Computed values

When CaPd2Cd (space group I4/mmm) is calculated with DFT (r2SCAN), the volume is 18.7 Å^3/atom.
We ran r2SCAN+rVV10 on SnInBiGeTe₆ (space group P-3) and found that its volume is 33.7 Å^3/atom.
We ran DFT (r2SCAN) on NbTaGdNaO₇ (space group Imma) and found that its volume is 12.9 Å^3/atom.
We ran DFT (r2SCAN) on RbBaYWO6 (space group P42/mmc) and found that its volume is 14.7 Å^3/atom.
We ran DFT (r2SCAN) on PtRb₆Ge₂O₂S₆ (space group P-1) and found that its volume is 28.1 Å^3/atom.
We ran DFT (r2SCAN) on ZnBeLi₂As₂ (space group I-42d) and found that its volume is 15.7 Å^3/atom.
When ScAgS₂ (space group I4₁md) is calculated with r2SCAN+rVV10, the volume is 19.4 Å^3/atom.
When V3B4 (space group P42/nmc) is calculated with DFT (r2SCAN), the volume is 8.4 Å^3/atom. When V3B4 (Immm) is measured, the volume is 8.62 Å³/atom (295 K, diffraction).